{"compound": "HP3-SiS₂", "system": "uniaxially strained by -0.5% along [100]", "method": "PET-OMat-S (machine-learned potential)", "volume [Å³/atom]": 23.2, "lab value": "unstrained SiS2 (I-42d): volume = 21.34 Å³/atom (diffraction)"}
{"compound": "ordered Ga₀.₇₅Al₀.₂₅N", "space_group": "R3m, rhombohedral", "method": "GGA-PBEsol", "volume [Å³/atom]": 11.2}
{"compound": "CsLi₂P", "space_group": "R3̄m, rhombohedral", "method": "GW (G₀W₀@HSE06)", "calculated smallest direct gap [eV]": 1.920}
{"compound": "Ba₄Ge₃O₁₀", "space_group": "I4/mmm, tetragonal", "system": "uniaxially strained by -0.75% along [110]", "method": "HSE", "mean transverse strain [%]": 0.160}
{"compound": "GaTaO4", "space_group": "F-43m", "system": "on the lattice of GaVO4", "method": "TM", "calculated smallest direct gap [eV]": 4.991}
{"compound": "Al5P2As3", "space_group": "I-4m2", "method": "WC", "energy of formation [eV/atom]": -0.53}
{"compound": "HfSeS", "space_group": "P2/m, monoclinic", "method": "r2SCANh", "remark": "doubtful: it includes the strain energy of another functional's geometry", "energy of mixing from HfS2 and HfSe2 in the P-3m1 structure [meV/atom]": 3.363}
{"compound": "Cd₂Hg₂SeTe₃", "space_group": "Pmm2, orthorhombic", "method": "Stillinger-Weber (force field)", "volume [Å³/atom]": 32.3}
{"compound": "Ga₃AlSbP₂N", "space_group": "Pmm2, orthorhombic", "method": "MACE-MPA-0 (machine-learned potential)", "longitudinal speed of sound in a polycrystal [km/s]": 5.200, "transverse speed of sound in a polycrystal [km/s]": 2.825, "elastic Debye temperature [K]": 349.0}
{"compound": "ordered HgS₀.₂₅Se₀.₇₅", "space_group": "Cm, monoclinic", "method": "r²SCAN", "lattice constant a [Å]": 16.01, "lattice constant b [Å]": 4.328, "lattice constant c [Å]": 7.489, "density [g/cm³]": 7.756, "mean distance to the nearest neighbour [Å]": 2.625, "β of the conventional cell [°]": 117.9}
{"compound": "BaPdP", "space_group": "P-6m2", "method": "GGA-PBEsol", "volume [Å³/atom]": 23.5}
{"compound": "Zr₃Ti₆CN₂", "space_group": "C2/m, monoclinic", "method": "MS-PBEl", "energy of formation [eV/atom]": -0.81}